Calculated properties

| Compound | Symmetry | Case | Theory | Vacuum work function [eV] | lab value |
|---|---|---|---|---|---|
| L10 FeNi | P4/mmm | (101) surface | DFT (r2SCAN) | 4.9 | - |
| LuRuGe (101) surface | #62 | - | DFT (r2SCAN) | 3.3 | - |
| Pr2IrSi3 | P6/mmm | (20-21) surface | DFT (r2SCAN) | 3.7 | - |
| V3Si2O8 | P21/c | (10-2) surface | DFT (r2SCAN) | 4.5 | - |
| A15 trivanadium silicide (211) surface | - | - | DFT (r2SCAN) | 4.0 | V3Si (A15 (beta-tungsten structure), Pm-3n): work function 4.4 eV ((001) face, previous measurement quoted) |
| MnGaB (010) surface | #65 | - | DFT (r2SCAN) | 4.5 | - |
| Ti5P3 | P63/mcm | (11-22) surface | DFT (r2SCAN) | 3.7 | - |
| Ru$_3$Al$_2$Si (131) surface | #65 | - | DFT (r2SCAN) | 4.7 | - |
| HfZrSb (001) surface | #139 | - | DFT (r2SCAN) | 3.2 | - |
| Hf4GaN2 | P63/mmc | (0001) surface | DFT (r2SCAN) | 4.6 | - |
| Rb$_6$Au$_2$Se (013) surface | #71 | - | r2SCAN+rVV10 | 1.9 | - |
| La$_2$NiGa (10-2) surface | #11 | no spin | r2SCAN+rVV10 | 3.0 | - |
| Ho$_2$GaSi (111) surface | #11 | - | DFT (r2SCAN) | 3.7 | - |
| MnTi3Se6 | R-3 | (11-20) surface | DFT (r2SCAN) | 5.1 | - |
| LiMnH$_3$ (101) surface | #59 | - | DFT (r2SCAN) | 3.4 | - |
| HfVTc (001) surface | #74 | - | DFT (r2SCAN) | 3.8 | - |
| Zr$_4$NbTe$_4$ (120) surface | #87 | - | r2SCAN+rVV10 | 3.5 | - |
| TiVN | Pmn21 | (110) surface | DFT (r2SCAN) | 3.1 | - |
| HfZrC (31-1) surface | #12 | - | DFT (r2SCAN) | 3.6 | - |
| Fe$_4$Pt (103) surface | #139 | - | DFT (r2SCAN) | 4.4 | - |
| LuNiGa (101) surface | #62 | no spin | DFT (r2SCAN) | 3.3 | - |
| CaTi$_2$O$_4$ (110) surface | #63 | - | DFT (r2SCAN) | 2.2 | - |
| ScRh$_2$Si$_2$ (105) surface | #139 | - | DFT (r2SCAN) | 4.2 | - |
| ZrRuZn4 | Cmcm | (112) surface | DFT (r2SCAN) | 4.3 | - |